compound; symmetry; system; method; remark; result; experiment
NaLiCa2Br6; R3; -; HSE; -; theoretical smallest direct gap 5.849 eV; -
rhombohedral PbCd₃S₃Se; R3m; at 4 GPa; PBEsol+D3(BJ); -; theoretical smallest direct gap 1.214 eV; -
monoclinic In₂Ge₂O₇; -; -3.6% biaxial strain in the (100) plane; r²SCAN; -; theoretical smallest direct gap 2.748 eV; unstrained In2Ge2O7 (C2/m): band gap = 4.43 eV
triclinic Zn₄Cd₆SeSTe₈; P1; +1% biaxial strain in the (001) plane; sX-LDA; -; theoretical smallest direct gap 1.315 eV; -
hexagonal SnZnS₂; P6₃mc; -; rev-vdW-DF2; -; theoretical smallest direct gap 1.171 eV; -
monoclinic C₂₀H₁₄N₂S₆; P2₁/c; at 4.5 GPa; PBEsol+D3(BJ); -; theoretical smallest direct gap 0.432 eV; -
tetragonal Ta₄Os₂NiPdSn₄; I4̄; -1.5% biaxial strain in the (001) plane; HSE; -; "theoretical smallest direct gap 1.292 eV; strain energy per atom 8.022 meV per atom; average in-plane normal stress (+ tensile, − compressive) -4.493 GPa"; -
trigonal WMo₃S₇Se; P3m1; -; DFT-LDA; -; theoretical smallest direct gap 1.149 eV; -
cubic PbPo; F4̄3m; -; HSE; -; "theoretical smallest direct gap 1.268 eV; hole eff. mass (directional harmonic avg.) 0.335 m0"; -
trigonal Ge₃SeTe₂; P3m1; -; BLYP; doubtful: it relaxed to a cell whose proportions differ from the given one's by over 8%; theoretical smallest direct gap 1.171 eV; -
monoclinic Zn₂Ti₂SnO₈; C2/m; -; AM05; -; theoretical smallest direct gap 2.600 eV; -
β′-MoO3; P21/c; -; HSE; -; theoretical smallest direct gap 2.764 eV; MoO3 (orthorhombic alpha-MoO3, Pnma): smallest direct gap = 3.2 eV (nanostructure, diffuse reflectance spectroscopy)